DFT results

cubic SrCaCdGa [F-43m, no. 216] / DFT (PBEsol) (remark: without LO-TO splitting) / highest Γ-point phonon frequency 156 cm-1
orthorhombic Sr4BiMoH4 [Cmmm, no. 65] / MACE-MPA-0 (machine-learned potential) / volume 23 Å³/atom
trigonal HfSn3SSe7 [P3m1, no. 156] / rVV10 / electron band mass 0.45 mₑ
orthorhombic RhPdZnGa [Cmm2, no. 35] / r2SCAN meta-GGA / DOS within ~0.4 eV of E_F 0.325 states/eV per atom
CsRbGeBr4 [I4mm], -1% biaxial strain in the (110) plane / r2SCAN+D3(BJ)-ATM / strain energy per atom 0.794 meV atom⁻¹ / avg. in-plane stress (+ = tension) -0.348 GPa
cubic ZrMnCoGe [F-43m, no. 216], +3% biaxial strain in the (001) plane, other dimensions held / HSE06 hybrid DFT / average nearest-neighbor distance 2.644 Å / distance from zirconium to the closest atom in its first coordination shell 2.644 Å / longest Zr–X distance (X = first-shell neighbor) 2.644 Å
chalcopyrite ZnSiN2, -1% biaxial strain in the (001) plane / DD-r2SCANH / computed smallest direct gap 5.482 eV
monoclinic FeTe5 [C2/m, no. 12] / PBEsol+SOC / DOS within ~0.4 eV of E_F 0.769 states/eV per atom / largest local spin magnetic moment μ_spin 2.199 Bohr magnetons / maximum magnitude of the site-projected orbital moment 0.140 Bohr magnetons
trigonal NiPtSb2 [P-3m1, no. 164] / HSE06 hybrid DFT / elastic tensor component C13 91.05 GPa / elastic tensor component C33 220.9 GPa / elastic tensor component C44 52.79 GPa / Poisson's ratio (Voigt–Reuss–Hill average) 0.343 / speed of sound (longitudinal, polycrystalline) 4.194 km s⁻¹ / v_t (polycrystal) 2.051 km s⁻¹
orthorhombic V5Ni [Cmmm, no. 65] / rev-vdW-DF2 / DOS within ~0.2 eV of E_F 1.253 states/eV per atom
Rb2AuCl [Cmcm], +2.4% uniaxial strain along [010], other dimensions held / r2SCAN meta-GGA / lowest zone-center optical phonon frequency (negative if imaginary) 23.90 cm-1
rhombohedral ordered In0.5Ga0.5Se [R-3m, no. 166] / HSE03 / computed band gap 0.0 eV
rhombohedral In2Ga3Al2P7 [R3m, no. 160] / DFT (PBEsol) (remark: doubtful) / static dielectric constant 13
TaN2F4 [P-1], -3% uniaxial strain along [001] / rVV10 / longest N–X distance (X = first-shell neighbor) 1.104 Å / average Poisson strain 0.563 %
tetragonal LiN3 [I4/mcm, no. 140] / HSE06 hybrid DFT / computed smallest direct gap 4.735 eV / m_h* (harmonic average over directions) 1.212 mₑ
tetragonal YNi2B2C [I4/mmm, no. 139], -2.4% biaxial strain in the (100) plane / DFT (PBEsol) / room-temperature resistivity 21 μΩ-cm; vs lab value: unstrained YNi2B2C (I4/mmm): resistivity = 50 μΩ cm (polycrystal, 300 K, four-probe)
monoclinic CaMo2O5 [P21/m, no. 11], -1.5% biaxial strain in the (100) plane / DFT (PBEsol) (remark: doubtful: it relaxed to a cell whose proportions differ from the given one's by over 8%) / lowest zone-center optical phonon frequency (negative if imaginary) -105.7 cm-1
trigonal ordered Zn0.5Hg0.5Se [P3m1, no. 156] / r2SCAN meta-GGA (remark: doubtful: the gap is so narrow that the bands may be crossed or inverted) / computed band gap 0.1 eV
tetragonal RhCo3Zn4 [P4/mmm, no. 123] / PET-OMat-S (machine-learned potential) / bulk elastic modulus 152 GPa
tetragonal Sr2CuN2 [I4/mmm, no. 139] / PET-MAD-S 1.6 (machine-learned potential) / bulk elastic modulus 76 GPa
orthorhombic TaP [Cmcm, no. 63] / r2SCAN+SOC / volume 15 Å³/atom
Ta4GeSiN2 [P-6m2], on the lattice of V4GeSiN2 / WC / computed band gap 0.0 eV
monoclinic ordered Zn0.25Cd0.5Hg0.25S0.75Se0.25 [Pm, no. 6] / DFT (PBEsol) / computed band gap 0.4 eV
rhombohedral YNi2Ge [R-3m, no. 166] / BLYP / volume 18 Å³/atom